Calculated properties

formula & space group & system & method & remark & electron affinity χ [eV] & experimental value \\
\hline
ordered W0.25Mo0.75O3 & #8 & free-standing 2D crystal, 2 layers thick & DFT (PBE) & doubtful & 7.49 & - \\
M'-type YTaO4(010) surface & - & 5.4 Å thick layer & DFT (PBE) & - & 3.00 & - \\
HfZrO4 & Pmmn & (010) surface, 5.4 Å film & DFT (PBE) & - & 2.29 & - \\
SrPbF4(11-20) surface & #166 & 8.4 Å thick layer & HSE06@PBE & - & 1.22 & - \\
ordered Si0.5Sn0.5(0001) surface & #187 & 14.1 Å layer with hydrogen surface passivation & DFT (PBE) & - & 4.22 & - \\
ordered Sb2Se1.5Te1.5 & #12 & free-standing 2D crystal, 1 layer thick & PBE+D3 & - & 4.25 & - \\
ZrSSe & - & sheet & DFT (PBEsol) & - & 5.26 & - \\
ordered AlTe0.5Se0.25S0.25 & - & free-standing 2D crystal & DFT-LDA & - & 4.00 & - \\
Sn3PtSe8 & #12 & free-standing 2D crystal, 1 layer thick & rev-vdW-DF2 & - & 5.07 & - \\
ZrO2 & - & (101) slab, thickness ~15 Å, Se replacing the outermost O atoms & HSE06@PBE & - & 3.94 & - \\
rutile SnO2 & P42/mnm & (100) surface, 11.9 Å film & DFT-LDA & - & 6.93 & SnO2 (P42/mnm): electron affinity 4.8 eV \\
In2AlSb3(11-20) surface & #156 & 4.5 Å thick layer & DFT-LDA & - & 3.79 & - \\
SnGeSSe3 & Pm & sheet, 1 layer & SCAN & doubtful & 5.54 & - \\
SrF2 & - & (110) slab, thickness ≈ 8 Å & r2SCAN+SOC & - & 0.54 & - \\
Sr2PbO4-type Cd2SnO4(010) surface & - & 10.1 Å thick layer & DFT (PBE) & - & 5.23 & - \\
BiSbSeTe2 & - & neutral tellurium antisite on the selenium site (TeSe) in a sheet, 35 atoms/cell & DFT (PBEsol) & doubtful & 3.64 & - \\
antiferrodistortive SrTiO3(100) surface & - & 5.5 Å thick layer & DFT (r2SCAN) & - & 2.17 & SrTiO3 (perovskite, Pm-3m): electron affinity 4.1 eV (single crystal) \\
zircon (ZrSiO4) & - & (110) face, 9.3 Å thick layer & HSE06@PBE & - & 2.55 & - \\
zabuyelite (Li2CO3) & C2/c & (001) surface, 5.6 Å film & PBE0@PBE & - & 0.45 & - \\
CaMgS2(11-20) surface & #166 & 3.8 Å thick layer & HSE06@PBE & - & 2.17 & - \\
KAlTe2(101) surface & #140 & 8.0 Å thick layer & HSE06@PBE & - & 2.44 & - \\
Ga2AlSb3(11-20) surface & #156 & 4.4 Å thick layer & PW91 & - & 3.63 & - \\
Ga2AlAs3(010) surface & #44 & 18.1 Å thick layer & PBE+D3 & - & 4.16 & - \\
cinnabar CdTe & P3121 & (10-10) surface, 9.1 Å film & DFT (r2SCAN) & - & 4.29 & CdTe (zinc blende, F-43m): electron affinity 4.3 eV \\